{"formula": "NaAl2S3I", "sg": "Cm", "case": "on the lattice of AgAl2S3I", "xc": "DD-RSH-CAM", "calculated smallest direct gap [eV]": 4.265}
{"formula": "Cu4Cd2HfSnS8", "sg": "Amm2", "xc": "PBEsol", "calculated smallest direct gap [eV]": 0.387}
{"formula": "SnGe11Si2", "sg": "#160", "case": "under 2 GPa", "xc": "HSE06", "calculated smallest direct gap [eV]": 0.497}
{"formula": "HfPtS3Te", "sg": "#156", "case": "[0001] axis strained uniaxially by +4.5%", "xc": "HSE06", "calculated smallest direct gap [eV]": 1.408, "median energy of the optical transitions [eV]": 3.513}
{"formula": "NaLiWO4", "sg": "#82", "case": "lattice parameters set to NaLiCrO4 values", "xc": "HSE06", "calculated smallest direct gap [eV]": 6.947}
{"formula": "SrLa2HfO6", "sg": "#148", "xc": "HSE12", "calculated smallest direct gap [eV]": 6.225}
{"formula": "ordered AlTeCl0.5Br0.5", "sg": "#8", "xc": "HSE06+D3", "calculated smallest direct gap [eV]": 3.142, "hole mass (harmonic mean over directions) [m_e]": 0.469}
{"formula": "Rb4BeAsP", "sg": "#160", "case": "lattice parameters set to Cs4BeAsP values", "xc": "PBEsol", "calculated smallest direct gap [eV]": 0.712}
{"formula": "CaLa2ZrO6", "sg": "#148", "xc": "r2SCAN", "calculated smallest direct gap [eV]": 4.808}
{"formula": "WSe3", "sg": "P4/mbm", "xc": "LDA", "remark": "doubtful: the gap is so narrow that the bands may be crossed or inverted", "calculated smallest direct gap [eV]": 0.444}
{"formula": "TiSSe", "sg": "#8", "case": "lattice parameters set to VSSe values", "xc": "HSE06+D3(BJ)", "calculated smallest direct gap [eV]": 0.545}
{"formula": "BaInAlO4", "sg": "#107", "xc": "r2SCAN", "calculated smallest direct gap [eV]": 1.979}
{"formula": "ZnSe", "sg": "R3m", "xc": "MS2", "calculated smallest direct gap [eV]": 1.623, "experimental value": "ZnSe (cubic, F-43m): band gap = 2.8 eV"}
{"formula": "ordered Mg0.125Cd0.5Zn0.375Se", "sg": "#156", "xc": "HSE06", "calculated smallest direct gap [eV]": 1.706}
{"formula": "silicon(IV) sulfide", "sg": "#122", "case": "under 6 GPa", "xc": "DD-RSH-CAM", "calculated smallest direct gap [eV]": 3.895}
{"formula": "SrCaGeO4", "sg": "#63", "xc": "HSE06", "calculated smallest direct gap [eV]": 4.719}
{"formula": "RbCaRhF6", "sg": "#216", "xc": "GW (G0W0 from r2SCAN)", "calculated smallest direct gap [eV]": 6.128}
{"formula": "C5H5NTe3", "sg": "#2", "case": "under 4.5 GPa", "xc": "rVV10", "remark": "doubtful: the gap is so narrow that the bands may be crossed or inverted", "calculated smallest direct gap [eV]": 0.249}
{"formula": "periodobenzene", "sg": "#14", "case": "-2.25% (001) biaxial strain", "xc": "TPSSh", "calculated smallest direct gap [eV]": 1.975}
{"formula": "BeK2F4", "sg": "#121", "xc": "PBEsol", "calculated smallest direct gap [eV]": 6.526}
{"formula": "copper germanium sulphide", "sg": "#44", "case": "under 2.5 GPa", "xc": "r2SCAN", "remark": "doubtful: the gap is so narrow that the bands may be crossed or inverted", "calculated smallest direct gap [eV]": 0.110, "experimental value": "Cu2GeS3 (Cc) at ambient pressure: band gap = 1.59 eV (exciton photoluminescence)"}
{"formula": "krypton", "sg": "#225", "xc": "rVV10", "calculated smallest direct gap [eV]": 6.752, "experimental value": "Kr (solid, Fm-3m): band gap = 11.7 eV (20 K, optical absorption)"}
{"formula": "SrBa2Te3", "sg": "P-3m1", "xc": "HSE06", "calculated smallest direct gap [eV]": 2.868, "hole mass (harmonic mean over directions) [m_e]": 0.384}
{"formula": "CB4Cl6O", "sg": "#160", "case": "under 1 GPa", "xc": "SCAN", "calculated smallest direct gap [eV]": 4.536}
{"formula": "Ti5Pt4NiGe5", "sg": "#160", "case": "under 6 GPa", "xc": "SCAN+rVV10", "calculated smallest direct gap [eV]": 1.339}
{"formula": "C5H13Cl3N2Zn", "sg": "#4", "case": "under 8 GPa", "xc": "LDA", "calculated smallest direct gap [eV]": 5.322}
{"formula": "SrPbMgH6", "sg": "#156", "case": "lattice parameters set to BaSrMgH6 values", "xc": "LAK", "calculated smallest direct gap [eV]": 3.075}
{"formula": "C6H18N8O6Se2", "sg": "#2", "xc": "HSE06+D3(BJ)", "calculated smallest direct gap [eV]": 3.810}
{"formula": "Ga2Br3I3", "sg": "P-6", "case": "at 3 GPa", "xc": "LDA", "calculated smallest direct gap [eV]": 1.472}
{"formula": "C2H6N4Se2", "sg": "P21/c", "case": "at 3 GPa", "xc": "DD-RSH-CAM", "calculated smallest direct gap [eV]": 2.661}
{"formula": "CuAl5Se8", "sg": "F-43m", "xc": "AM05", "calculated smallest direct gap [eV]": 0.735}
{"formula": "ordered Y3Sc0.5Ga0.5N4", "sg": "#10", "xc": "optB88-vdW", "calculated smallest direct gap [eV]": 0.364}